{"formula": "Sr6Au2S", "sg": "Pnnm, orthorhombic", "xc": "r²SCAN", "theoretical band-gap energy [eV]": 0.00}
{"formula": "YCr4Fe8", "sg": "I4/mmm, tetragonal", "xc": "r²SCAN", "theoretical band-gap energy [eV]": 0.00}
{"formula": "Rb3Tl3CaCl8", "sg": "R-3m, rhombohedral", "xc": "HSE06", "theoretical band-gap energy [eV]": 4.80}
{"formula": "BiSbTeSe2", "sg": "R3m, rhombohedral", "measured": "BiSbTeSe2 (phase not stated): band gap = 0.3 eV (single crystal, approximate, bulk gap of topological insulator)", "xc": "r2SCAN+rVV10", "theoretical band-gap energy [eV]": 0.58}
{"formula": "K8Bi2Te", "sg": "Immm", "xc": "HSE06", "theoretical band-gap energy [eV]": 0.77}
{"formula": "BiMg2O2(AsO4)", "sg": "Cmcm", "xc": "HSE06", "theoretical band-gap energy [eV]": 4.85}
{"formula": "PtAg8", "sg": "I4/mmm, tetragonal", "xc": "r²SCAN", "theoretical band-gap energy [eV]": 0.00}
{"formula": "Ca3Pt4Sn4", "sg": "I-43m, cubic", "xc": "r²SCAN", "theoretical band-gap energy [eV]": 0.00}
{"formula": "Li2CeS3", "sg": "C2/m, monoclinic", "xc": "r²SCAN", "theoretical band-gap energy [eV]": 1.42}
{"formula": "Rh2Pt6Sn", "sg": "P4_2/mnm, tetragonal", "xc": "r²SCAN", "theoretical band-gap energy [eV]": 0.00}
{"formula": "CaLa5In3", "sg": "P-62m, hexagonal", "xc": "r²SCAN", "theoretical band-gap energy [eV]": 0.00}
{"formula": "Sc2Ti4Ga3N3", "sg": "C2/c, monoclinic", "xc": "HSE06", "theoretical band-gap energy [eV]": 0.00}
{"formula": "C30H44N2O4", "sg": "P-1, triclinic", "xc": "HSE06", "theoretical band-gap energy [eV]": 2.88}
{"formula": "ZnPdTeO6", "sg": "P-31c", "xc": "GW (G₀W₀@r2SCAN)", "theoretical band-gap energy [eV]": 3.27}
{"formula": "Rb2ZnU2S6", "sg": "C2/m, monoclinic", "xc": "HSE06", "theoretical band-gap energy [eV]": 2.36}
{"formula": "K2MgSnPo4", "sg": "I-42m, tetragonal", "xc": "HSE06", "theoretical band-gap energy [eV]": 1.08}
{"formula": "C8H17N3O5", "sg": "P2_1, monoclinic", "xc": "HSE06", "theoretical band-gap energy [eV]": 6.42}
{"formula": "Cs2Ce2HfS6", "sg": "C2/m, monoclinic", "xc": "r2SCAN+rVV10", "theoretical band-gap energy [eV]": 0.55}
{"formula": "K2Ni2NpSe4", "sg": "C2/m, monoclinic", "xc": "r²SCAN", "theoretical band-gap energy [eV]": 0.00}
{"formula": "RbGaCl3", "sg": "P2_1/c, monoclinic", "xc": "HSE06", "theoretical band-gap energy [eV]": 5.30}
{"formula": "SrFe3O(PO4)3", "sg": "P2_1/m, monoclinic", "xc": "HSE06", "theoretical band-gap energy [eV]": 3.31}
{"formula": "CeCmZr2O7", "sg": "Imma, orthorhombic", "xc": "HSE06", "theoretical band-gap energy [eV]": 2.93}
{"formula": "lanthanum tungsten nitride (LaWN3)", "sg": "C2/c, monoclinic", "measured": "LaWN3 (R3c): band gap = 1.2 eV (powder)", "xc": "HSE06", "theoretical band-gap energy [eV]": 3.42}
{"formula": "Sc4Ni2RuIn", "sg": "R-3m, rhombohedral", "xc": "r²SCAN", "theoretical band-gap energy [eV]": 0.00}
{"formula": "Ca3Ga3SbSi2O14", "sg": "P321", "xc": "GW (G₀W₀@r2SCAN)", "theoretical band-gap energy [eV]": 6.61}
{"formula": "rozenite (FeSO4·4H2O)", "xc": "HSE06", "theoretical band-gap energy [eV]": 4.36}
{"formula": "CaAu2GeSe2S2", "sg": "C2", "xc": "HSE06", "theoretical band-gap energy [eV]": 1.71}
{"formula": "Ba3In2Sb4", "sg": "C2/m, monoclinic", "xc": "HSE06", "theoretical band-gap energy [eV]": 0.00}
{"formula": "moganite (silica)", "measured": "SiO2 (hexagonal, P3121): band gap = 8.9 eV (direct)", "xc": "HSE06", "theoretical band-gap energy [eV]": 7.77}
{"formula": "Li3AlBi2", "sg": "Ibam, orthorhombic", "xc": "HSE06", "theoretical band-gap energy [eV]": 0.17}
{"formula": "SnTe3O8", "sg": "Ia-3, cubic", "xc": "HSE06", "theoretical band-gap energy [eV]": 4.65}
{"formula": "Ba4GeSi", "sg": "R-3m, rhombohedral", "xc": "r²SCAN", "theoretical band-gap energy [eV]": 0.18}